wurtzite zinc telluride (P6_3mc, #186) by DFT-PBEsol => average volume per atom 28 Å3/atom [measured: volume = 27.59 Å³/atom (diffraction)]
CoAuSi2 (Pmn2_1, #31) by DFT-PBE (remark: doubtful: the average over energy may be far from the value at the Fermi level itself, and can even change the other way) => density of states N(E) averaged over approximately E_F ± 0.4 eV 0.359 states/eV per atom
ordered CdSe0.5Te0.5 (Pmn2_1, #31), (100) surface, film 4.4 angstroms in thickness by PET-OMat-S (machine-learned potential) => surface energy per unit area 0.2 J/m²
NbMoS4 (P-3m1, #164) by SCAN (remark: doubtful) => density of states N(E) averaged over approximately E_F ± 0.4 eV 0.339 states/eV per atom
W2MoS6 (Cm, #8), free-standing 2D crystal, 2 ML by AM05 (remark: doubtful) => ionization potential (IP) 5.4 eV
In2GaAs3 (P3m1, #156) by DFT (LDA) (remark: doubtful: it includes the strain energy of another functional's geometry) => E_f -0.2 eV/atom
PtRu2GaAl2 (Cmmm), (100) surface, 10.6 Å film by r²SCAN+rVV10+SOC => work function Φ 4.9 eV
ordered NiGe0.5Si0.5 (P2_1/m, #11), (010) surface, film 5.1 angstroms in thickness by DFT-PBEsol (remark: doubtful: it includes the strain energy of another functional's geometry) => surface energy per unit area 1.8 J/m²
scandium aluminate (ScAlO3) (R3c, #161) by DFT-PBEsol (remark: doubtful) => CBM effective mass 2.71 m_e
ordered InP0.4Sb0.6 (Imm2, #44), (100) surface, film 8.9 angstroms in thickness by DFT-r2SCAN => ionization potential (IP) 5.0 eV
rutile-type silica, (100) surface, film 12.7 angstroms in thickness by DFT-PBEsol => calculated E_g 4.5 eV [measured: bulk SiO2 (P42/mnm): optical gap = 8.75 eV (single crystal, 290 K, optical absorption threshold)]
SnGe2 (Imm2), (010) surface, 6.4 Å film, hydrogen-capped by PET-OMat-S (machine-learned potential) => surface formation energy with respect to the bulk and H2 molecules 0.344 J/m²
Al5P2As3 (R3m), Si substituting for Al (site 3 of 5), 1 in 15 by DFT-r2SCAN => unit-cell edge length a 3.956 angstrom, cell length c 48.08 angstrom, ⟨d_NN⟩ (dopant site, 4-fold coordination) 2.365 angstrom, relative change in volume per atom -0.632 %
ordered FeSn0.5Si0.5 (P-6m2, #187) by DFT (LDA) => magnetic moment 0.6 μ_B/atom
MgZnSSe (R3m), (11-20) surface, 8.1 Å film by DFT-r2SCAN => ionization potential (IP) 6.4 eV
LaRuSi (P4/nmm), Sb substituting for Si, 1 in 8 by TPSS => density of states N(E) averaged over approximately E_F ± 0.4 eV 0.664 states/eV per atom
Li6CdCl8 (Fm-3m, #225) by PBEsol+D3(BJ) (remark: doubtful) => directional harmonic mean hole mass ⟨1/m_h*⟩⁻¹ 1.287 m_e
ordered W0.5Mo0.5S1.5Se0.5 (P3m1, #156) by r²SCAN+D3(BJ) => unit-cell edge length a 3.199 angstrom, cell length c 12.53 angstrom
MgTiNi2Bi2 (R3m), (11-20) surface, 4.3 Å film by DFT-PBE => EA 3.6 eV
ordered In0.5Al0.5N (P3m1, #156), (11-20) surface, film 6.6 angstroms in thickness by DFT-PBEsol => ionization potential (IP) 5.5 eV
ZnPb (Pm-3m, #221) by MACE-MPA-0 (machine-learned potential) => average volume per atom 24 Å3/atom
HfSeTe (P3m1, #156), free-standing 2D crystal, 3 ML by PW91 => density of states N(E) averaged over approximately E_F ± 0.2 eV 0.217 states/eV per atom
C3Si2 (R3m, #160) by DFT-PBEsol => unit-cell edge length a 2.991 angstrom, cell length c 37.52 angstrom
L12 AuCu3 (Pm-3m), (111) surface, 12.9 Å film by DFT-PBEsol => average nearest-neighbor distance 2.590 angstrom, slab thickness between the outermost nuclei 10.79 angstrom, minimum atomic pair distance r_min 2.546 angstrom